## Pt2NiAl3 (P-4m2)
LAK results
density of states within about 0.4 eV of the Fermi level: 0.486 states/eV per atom

## MgCd (Pmma)
MACE-MPA-0 (machine-learned potential) results
energy of formation: -0.10 eV/atom
measured: formation enthalpy -16 kJ/mol for MgCd (B19)

## T′-La2CuO4 (I4/mmm), +2.4% shear strain between [100] and [001]
PBEsol results
density of states within about 0.2 eV of the Fermi level: 0.120 states/eV per atom
energy relative to the unstrained cell: 1.207 meV/atom

## O3SiSr (Pm-3m, #221), -0.5% (001) biaxial strain
r2SCAN results
remark: doubtful
hole mass (harmonic mean over directions): 0.891 m_e

## C5FeSe5 (C2/c)
HSE06 results
mean electron mass: 2.84 m_e

## L10 NiPt (P4/mmm), +4.5% shear strain between [001] and [100]
WC results
net moment: 0.49 μB/atom
measured: unstrained Ni0.5Pt0.5 (alloy, Fm-3m): saturation moment per atom 0.22 μB (average moment per atom)

## C6H18BGaO (P21/c, #14), 1 GPa
r2SCAN+D3(BJ)-ATM results
remark: doubtful: the cell isn't fully relaxed
mean electron mass: 0.89 m_e

## fct CoPt, uniaxially strained by +1% along [001], zero transverse strain
r2SCAN results
density of states within about 0.2 eV of the Fermi level: 0.749 states/eV per atom
mean Fermi velocity: 4.557 10⁵ m/s
spin polarisation near the Fermi level: -59.80 %
largest spin moment on one atom: 2.171 μB
energy relative to the unstrained cell: 1.367 meV/atom
uniaxial stress, positive in tension: 3.266 GPa
measured: CoPt (P4/mmm): ordered moment 1.7 μB (for Co, on a powder)

## MnP-type AsMo
HSEsol results
computed band gap: 0.00 eV

## C6H4BCl3N2Se (C2/m, #12), 6 GPa
HSE06+D3(BJ) results
computed band gap: 1.90 eV

## RhCoRu2Ni2 (Cm), at 8 GPa
PBEsol results
longest distance from Rh to its first shell of neighbours: 2.619 Å
change in volume: -2.708 %

## Ga2SSb2Te5, nanosheet
LDA results
remark: doubtful: it includes the strain energy of another functional's geometry
energy of formation: -0.12 eV/atom